Crystal  Space group  Functional  Remark  Result  observed
FeMn2OF5  Pmn2_1  r²SCAN+U  -  largest atomic moment 4.26 μB; magnetisation 0.00 T; lead of parallel spins over the best other order -88 meV per magnetic atom  -
LuTiBi  I4/mmm  r²SCAN  -  largest atomic moment 1.51 μB; magnetisation 0.00 T; size of the spin polarisation at Fermi level 0.0 %; lead of parallel spins over the best other order -60 meV per magnetic atom  -
ReTiBa2O6  P2_1/m  r²SCAN+U  -  largest atomic moment 1.25 μB; magnetisation 0.08 T; size of the spin polarisation at Fermi level 11 %  -
TcCr2Li4O7  P1  r²SCAN+rVV10  -  largest atomic moment 2.35 μB; magnetisation 0.68 T  -
MoCrF6  R-3  GGA-PBE  -  largest atomic moment 2.26 μB; magnetisation 0.00 T; lead of parallel spins over the best other order -12 meV per magnetic atom  -
NaAlVO4  Cmc21  r²SCAN  -  largest atomic moment 0.68 μB; magnetisation 0.00 T; lead of parallel spins over the best other order -48 meV per magnetic atom  -
KBePdF5  C2/c  r²SCAN  -  largest atomic moment 1.36 μB; magnetisation 0.00 T; lead of parallel spins over the best other order -34.9 meV per magnetic atom  -
V2MgO4  I-4  r²SCAN+U  -  largest atomic moment 1.50 μB; magnetisation 0.48 T; lead of parallel spins over the best other order 21 meV per magnetic atom  V2MgO4 (tetragonally distorted spinel, I-4m2): ordered moment 0.47 μB (for V, neutron diffraction)
Co3Fe5  P4/mbm  r²SCAN  -  largest atomic moment 3.04 μB; magnetisation 2.45 T; size of the spin polarisation at Fermi level 3 %; lead of parallel spins over the best other order 107 meV per magnetic atom  -
V3Ti2P3  P6_3/mcm  r²SCAN  -  largest atomic moment 1.14 μB; magnetisation 0.00 T; size of the spin polarisation at Fermi level 0.0 %; lead of parallel spins over the best other order -18 meV per magnetic atom  -
Mn23Th6  Fm-3m  r²SCAN  -  largest atomic moment 3.82 μB; magnetisation 0.65 T; size of the spin polarisation at Fermi level 2 %; lead of parallel spins over the best other order -238 meV per magnetic atom  -
Mg2ScRuO6  C2  r²SCAN  -  largest atomic moment 1.57 μB; magnetisation 0.00 T; lead of parallel spins over the best other order -32 meV per magnetic atom  -
CsRuP2O8  C2/m  r²SCAN  -  largest atomic moment 1.47 μB; magnetisation 0.00 T; lead of parallel spins over the best other order -65.7 meV per magnetic atom  -
MnCd3Se4  P-43m  r²SCAN  -  largest atomic moment 4.32 μB; magnetisation 0.00 T; lead of parallel spins over the best other order -8 meV per magnetic atom  -
MnCdO2  R-3m  r²SCAN+U  -  largest atomic moment 4.29 μB; magnetisation 0.00 T  -
TiCr3La3BaO12  Pmmm  r²SCAN+U  -  largest atomic moment 2.33 μB; magnetisation 0.00 T; lead of parallel spins over the best other order -95 meV per magnetic atom  -
ScNiO3  R3  r²SCAN  -  largest atomic moment 1.44 μB; magnetisation 0.23 T; lead of parallel spins over the best other order 9 meV per magnetic atom  -
CdCl2-type manganese dichloride  -  r²SCAN+U  the magnetic order is undecided  largest atomic moment 4.52 μB; magnetisation 0.80 T; lead of parallel spins over the best other order 0.0 meV per magnetic atom  -
Mo2FeCsO8  C2/m  r²SCAN+U  -  largest atomic moment 4.04 μB; magnetisation 0.00 T; lead of parallel spins over the best other order -3 meV per magnetic atom  -
Mn5N3  I4/mmm  r²SCAN  -  largest atomic moment 3.39 μB; magnetisation 0.00 T; size of the spin polarisation at Fermi level 0.0 %; lead of parallel spins over the best other order -259.4 meV per magnetic atom  -
GdRh2Si2  I4/mmm  GGA-PBE  -  largest atomic moment 7.02 μB; magnetisation 0.00 T; size of the spin polarisation at Fermi level 0.0 %; lead of parallel spins over the best other order -20 meV per magnetic atom  -
Fe4HfP2  P4_2/mnm  r²SCAN  -  largest atomic moment 2.42 μB; magnetisation 1.21 T; size of the spin polarisation at Fermi level 44 %; lead of parallel spins over the best other order 40 meV per magnetic atom  -
AlMo4S8  F-43m  r²SCAN  the magnetic order is undecided  largest atomic moment 0.18 μB; magnetisation 0.05 T; lead of parallel spins over the best other order 1 meV per magnetic atom  -
GdZnI5  Cc  r²SCAN+rVV10  the magnetic order is undecided  largest atomic moment 7.00 μB; magnetisation 0.29 T; lead of parallel spins over the best other order 0.0 meV per magnetic atom  -
manganic phosphate  C2/c  r²SCAN+rVV10  -  largest atomic moment 3.24 μB; magnetisation 0.72 T; lead of parallel spins over the best other order 3 meV per magnetic atom  -
FeSrLiF6  P2_1/c  r²SCAN+U  the magnetic order is undecided  largest atomic moment 4.06 μB; magnetisation 0.00 T; lead of parallel spins over the best other order 0.0 meV per magnetic atom  -
OsMn2Li3O6  C2/m  r²SCAN+U  -  largest atomic moment 4.16 μB; magnetisation 0.69 T; lead of parallel spins over the best other order -71 meV per magnetic atom  -
LiFe3O5  P21  GGA-PBE  -  largest atomic moment 3.18 μB; magnetisation 0.00 T; lead of parallel spins over the best other order -618 meV per magnetic atom  -
WCrO3F  C2  r²SCAN+U  -  largest atomic moment 2.43 μB; magnetisation 0.00 T; lead of parallel spins over the best other order -13 meV per magnetic atom  -
Co3Al3Cr2O12  R3  r²SCAN  -  largest atomic moment 2.34 μB; magnetisation 0.00 T; lead of parallel spins over the best other order -98 meV per magnetic atom  -
InEu2KSe4  Cmmm  r²SCAN+rVV10  the magnetic order is undecided  largest atomic moment 6.79 μB; magnetisation 0.72 T; size of the spin polarisation at Fermi level 84 %; lead of parallel spins over the best other order 1 meV per magnetic atom  -
GaSc2Li  Fm-3m  r²SCAN  -  largest atomic moment 0.11 μB; magnetisation 0.06 T; size of the spin polarisation at Fermi level 15 %; lead of parallel spins over the best other order 1 meV per magnetic atom  -